formula	symmetry	functional	result	lab value
K2S2	P-62m	r2SCAN	optical dielectric constant 3.01	-
K4BeSb2	R-3m	r2SCAN	optical dielectric constant 4.39	-
ordered GaSb0.5P0.5	P-4m2	HSE06	optical dielectric constant 11.50; lowest optical phonon frequency ω_opt(Γ) 79 cm^-1; highest Γ-point phonon frequency including LO–TO splitting 347 cm^-1	-
Ni2TlS3	R-3m	r2SCAN	optical dielectric constant 15.71; lowest optical phonon frequency ω_opt(Γ) 41 cm^-1; highest Γ-point phonon frequency including LO–TO splitting 379 cm^-1	-
InZn2NaTe4	I-42m	r2SCAN	optical dielectric constant 7.09	-
ErVO4	I41/a	r2SCAN	optical dielectric constant 4.67; frequency of the lowest-lying optical mode 117 cm^-1; highest Γ-point phonon frequency including LO–TO splitting 920 cm^-1; greatest of the three principal refractive indices 2.20; largest principal component of the Born dynamical charge on vanadium 4.63 e	-
Pd2TlS3	R-3m	r2SCAN	optical dielectric constant 13.49	-
Hg2Ta2O7	Imma	r2SCAN	optical dielectric constant 6.13; lowest optical phonon frequency ω_opt(Γ) -118 cm^-1; highest Γ-point phonon frequency including LO–TO splitting 942 cm^-1	-
GaLiO2	I-42d	r2SCAN	optical dielectric constant 3.13; lowest optical phonon frequency ω_opt(Γ) 212 cm^-1; highest Γ-point phonon frequency including LO–TO splitting 770 cm^-1; average frequency of the IR-active modes 429 cm^-1	GaLiO2 (Pna21): electronic permittivity 3.02 (along c, by spectroscopic ellipsometry)
CsAsF4	P21	r2SCAN	optical dielectric constant 2.16; lowest optical phonon frequency ω_opt(Γ) 24 cm^-1; highest Γ-point phonon frequency including LO–TO splitting 652 cm^-1; average frequency of the IR-active modes 77 cm^-1	-
CaPdTe	F-43m	r2SCAN	optical dielectric constant 11.00	-
Pb3CN2S2	Cmc21	r2SCAN	optical dielectric constant 8.45	-
Ba2O3H3I	P-62m	r2SCAN	optical dielectric constant 3.35	-
LuPaO4	P4/mmm	r2SCAN	optical dielectric constant 5.08; lowest optical phonon frequency ω_opt(Γ) 113 cm^-1; highest Γ-point phonon frequency including LO–TO splitting 638 cm^-1	-
Zn2CaP2	P-3m1	r2SCAN	optical dielectric constant 9.65; lowest optical phonon frequency ω_opt(Γ) 92 cm^-1; highest Γ-point phonon frequency including LO–TO splitting 342 cm^-1	-
LaN	Cmcm	r2SCAN	optical dielectric constant 8.25; lowest optical phonon frequency ω_opt(Γ) 47 cm^-1; highest Γ-point phonon frequency including LO–TO splitting 532 cm^-1; average frequency of the IR-active modes 140 cm^-1	-
Pb2NaSbTe4	Cm	r2SCAN	optical dielectric constant 19.31	-
GaTl2RbF6	Fm-3m	r2SCAN	optical dielectric constant 2.68; lowest optical phonon frequency ω_opt(Γ) -91 cm^-1; highest Γ-point phonon frequency including LO–TO splitting 555 cm^-1	-
ScZn3P3	R3m	r2SCAN	optical dielectric constant 14.10; lowest optical phonon frequency ω_opt(Γ) 14 cm^-1; highest Γ-point phonon frequency including LO–TO splitting 385 cm^-1	-
Ga4SiS4	Pa-3	r2SCAN	optical dielectric constant 7.33	-
KLiCa2P2O8	P-3	r2SCAN	optical dielectric constant 2.73; frequency of the lowest-lying optical mode 112 cm^-1; highest Γ-point phonon frequency including LO–TO splitting 1227 cm^-1; dielectric factor 1/ε∞ − 1/ε0 in the Fröhlich coupling 0.260	-
CaTl4F6	R-3	r2SCAN	optical dielectric constant 3.12; frequency of the lowest-lying optical mode 38 cm^-1; maximum phonon frequency ω_max 402 cm^-1	-
InTeCl	Pnnm	r2SCAN	optical dielectric constant 5.79	-
BaLa4Ti4O15	P-3c1	r2SCAN	optical dielectric constant 5.59; lowest optical phonon frequency ω_opt(Γ) 46 cm^-1; highest Γ-point phonon frequency including LO–TO splitting 765 cm^-1; average frequency of the IR-active modes 107 cm^-1	-